Computed values

DFT-r2SCAN run on ordered Ba0.25Ca0.75O3 [C2] (remark: doubtful: two programs disagree under PBEsol) finished: electron effective mass m* = 2.67 m0
DFT-r2SCAN run on Hf2ZrSe4Te2 [P-3m1] finished: density of states N(E) averaged over approximately EF ± 0.2 eV = 0.113 states/eV per atom
rev-vdW-DF2 run on Hf1 Se2 Te6 Ti2 Zr1 [Pm] finished: E_form = -0.89 eV/atom
DFT-HSE06 run on Cd7 S6 Se2 Zn1 [P3m1] finished: computed lowest direct band-gap energy E_dir = 1.775 eV
DFT-HSE06 run on cesium nickel fluoride (Cs2NiF4) [I4/mmm] finished: cell volume per atom = 19.0 Å3/atom
DFT-HSE06 run on CdZn3Se3Te [Imm2] finished: E_form = -0.75 eV/atom
AM05 run on platinum cobalt oxide (PtCoO2) [R-3m] finished: density of states N(E) averaged over approximately EF ± 0.2 eV = 0.207 states/eV per atom, Fermi velocity averaged over the Fermi surface = 5.431 10⁵ m/s
HSE06+D3(BJ) run on ordered Sb4Se0.5S2.5 [C2/m], same cell size and shape as Bi8SeS5 finished: computed energy band gap = 0.00 eV
HSE12s run on C2 Pb1 Si1 Ti4 [P-6m2] finished: cell volume per atom = 13.9 Å3/atom
WC run on rock salt GaP [Fm-3m] finished: E_form = -0.06 eV/atom [expt.: GaP (F-43m): formation enthalpy -100 kJ/mol (298 K, thermochemical tables)]
DFT-PBEsol run on intermetallic Pd3Zn2In [P4/mmm], [100] axis strained uniaxially by -2.4% finished: density of states N(E) averaged over approximately EF ± 0.2 eV = 0.331 states/eV per atom, energy relative to the unstrained structure = -0.209 meV atom⁻¹, stress along the uniaxial loading direction (positive for tension) = -0.278 GPa
mTASK run on molybdenum tin telluride (MoSn3Te8) [P3m1] finished: spin polarization near EF = 20.21 %